| crystal | space group | case | method | remark | cell volume per atom [Å^3/atom] | experiment |
|---|---|---|---|---|---|---|
| C2Sc3 | P-3m1, No. 164 | - | OFR2 | - | 16.3 | - |
| CuP2Si | I-42d, No. 122 | - | optB88-vdW | - | 18.6 | - |
| GaInMgO6Si | R3, No. 146 | - | BEEF-vdW | - | 10.3 | - |
| Mn5Ru | Amm2, No. 38 | - | MACE-MPA-0 (machine-learned potential) | - | 11.5 | - |
| AlB2-type niobium diboride | P6/mmm, No. 191 | - | MS-PBEl | - | 9.2 | - |
| MoO4Pt | P2/c, No. 13 | - | PET-OMat-S (machine-learned potential) | - | 11.4 | - |
| C22H18O2 | P-1, No. 2 | - | rVV10 | - | 9.0 | volume 9.35 Å³/atom (100 K, diffraction) |
| CoIn | C2/m, No. 12 | - | DFT (r2SCAN) | - | 17.1 | - |
| elemental nitrogen (N) | Immm, No. 71 | pressurized to 3 GPa | DFT-LDA | doubtful: it relaxed to a cell whose proportions differ from the given one's by over 8% | 13.2 | - |
| Al2N4SnZn | Pm, No. 6 | (001) biaxial strain, ε = +2% | DFT-LDA | - | 12.0 | - |
| BaP10Si7 | P1, No. 1 | - | hybrid DFT (HSE06) | - | 20.5 | - |
| Cr2Ru | Fd-3m | - | DFT (PBEsol) | - | 11.9 | - |
| ordered Mg0.25Cd0.5Zn0.25O | Pmm2, No. 25 | - | rev-vdW-DF2 | - | 13.9 | - |
| Ga3Ge2O14Sr3Ta | P321, No. 150 | - | DFT (r2SCAN) | - | 13.6 | - |
| NbSe4Ti | C2/m, No. 12 | - | SevenNet-0 (machine-learned potential) | - | 26.5 | - |
| PbGe14Si | P3m1 | at 3 GPa | DFT (PBEsol) | - | 22.7 | - |
| Al2B2GaSb5 | R3m, No. 160 | pressurized to 6 GPa | DFT (r2SCAN) | - | 22.9 | - |
| alpha-V2O5 | Pmmn | - | r2SCAN+D3(BJ) | doubtful: it relaxed to a cell whose proportions differ from the given one's by over 8% | 12.3 | volume 12.65 Å³/atom (diffraction) |
| hcp nickel | - | - | r2SCAN+rVV10 | - | 10.5 | Ni (Fm-3m): volume 10.94 Å³/atom (diffraction) |
| ruthenium monosilicide (RuSi) | P21/c, No. 14 | - | DFT (PBEsol) | - | 12.8 | - |
| HgN6 | P21/c, No. 14 | (100) biaxial strain, ε = +0.75% | rev-vdW-DF2 | - | 16.9 | - |
| ReS6V2 | Cm, No. 8 | +1.5% [010] uniaxial strain | r2SCAN+D3(BJ) | - | 17.0 | - |
| MgTe3Zn2 | Cm, No. 8 | - | DFT (PBEsol) | - | 29.7 | - |
| AgS2TaO7 | Cmcm | +1.6% biaxial strain in the (100) plane | PET-OMat-S+D3(BJ) (machine-learned potential) | - | 14.1 | - |
| F6H8N2Ti | P-3m1, No. 164 | pressurized to 3 GPa | rev-vdW-DF2 | - | 7.7 | F6H8N2Ti (P-3m1) at ambient pressure: volume 8.39 Å³/atom (diffraction) |
| Al3Cu2HfNiSc2 | Ima2, No. 46 | - | DFT (r2SCAN) | - | 16.1 | - |
| Lu4Sc2CoO12 | P1 | - | DFT (PBEsol) | - | 11.6 | - |
| B4CoFe2Ni | Pm, No. 6 | Amm2 ordering | PET-OMat-S (machine-learned potential) | - | 7.9 | - |
| ordered Co3Al2.5Ga1.5 | Pm, No. 6 | Pm site ordering, fraction of unlike pairs = 58% | PET-OMat-S (machine-learned potential) | - | 13.1 | - |
| CuLa3 | Pnma, No. 62 | - | DFT (PBEsol) | - | 29.3 | - |
| CaCu2O3 | Pmmn, No. 59 | +3% [100] uniaxial strain | SG4 | - | 12.2 | - |
| ordered BaMg2Zn0.5Cd0.5Cu | P4mm, No. 99 | - | hybrid DFT (HSE06) | - | 26.5 | - |